First-principles data

crystal	space group	case	method	remark	result	experiment
Ca₄MgAl₂Si₃O₁₄	P1, #1	(110) face	r2SCAN	-	surface energy γ 1.2 J m-2	-
Ba3LaTl4	P4/mmm	(103) surface	r2SCAN	-	vacuum work function 2.8 eV	-
Ba₂NiGa	Amm2, #38	-	r²SCAN+rVV10, with independent particles	-	film k at 193 nm 1.26; 193 nm refractive index (RI) of the film 1.00	-
Ga5As3Se3	Pmm2	-	r2SCAN	-	electronic part of the relative permittivity at the r²SCAN level 8.91	-
Ga4Sb3P	P-43m	(100) surface	r²SCAN+rVV10	-	surface energy γ 0.8 J m-2	-
BiFeO₄	I4₁md, #109	-	r²SCAN+U	-	net magnetization 0.0 μB per atom	-
Ga₂TeS₂	I4₁md, #109	-	r²SCAN+rVV10	-	formation energy -0.7 eV/atom	-
C6H5ON2Cl	P21/c	-	HSE06+D3	-	calculated band-gap energy 5.0 eV	-
Hf3Tc2In	P4/mmm	-	r2SCAN	-	crystal density 12.49 g/cc; decomposition energy ΔE_d (compound minus competing phases) -26 meV atom⁻¹; atomisation energy per atom 6.17 eV/atom; density of states at the Fermi energy 0.45 per eV per atom	-
FeCo₆Al₅	Cmmm, #65	-	r2SCAN	-	crystal density 6.60 g/cc; decomposition energy ΔE_d (compound minus competing phases) 31 meV atom⁻¹; atomisation energy per atom 4.71 eV/atom; density of states at the Fermi energy 0.31 per eV per atom	-
YCoGa₃Ge	Cmcm, #63	(111) face, treated as non-magnetic	r2SCAN	-	surface energy γ 1.2 J m-2	-
Lu₂Pt₂O₇	Fd3̄m, #227	gap: own, wavelength: 295, thickness: 500	r²SCAN with independent particles and r²SCANh's gap, where absorption reaches 1 per μm	by direct transitions alone, 0.56 eV above the indirect gap	photon energy at which the absorption coefficient reaches 1 μm⁻¹ 3.52 eV	-
PbZnVO4(OH)	P212121	-	r²SCAN+U	-	V/N 12 Å³/atom	-
low-cristobalite gallium phosphate	-	-	B3LYP	-	calculated E_g (direct) 6.70 eV; calculated E_g (with SOC) 6.70 eV; crystal density 2.95 g/cc; decomposition energy ΔE_d (compound minus competing phases) 6 meV atom⁻¹	density 3.26 g/cm³ (orthorhombic (pseudotetragonal), metastable modification, X-ray density); GaPO4 (P3121): band gap 7.1 eV
tetragonal lanthanum vanadate	I4₁/amd, #141	(100) face	r2SCAN	-	valence band maximum below the vacuum level 7.2 eV	-
SC16 gallium arsenide	Pa3̄, #205	-	r²SCAN with spin-orbit coupling	-	E_inv (r2SCAN, negative for inverted bands) -0.29 eV	-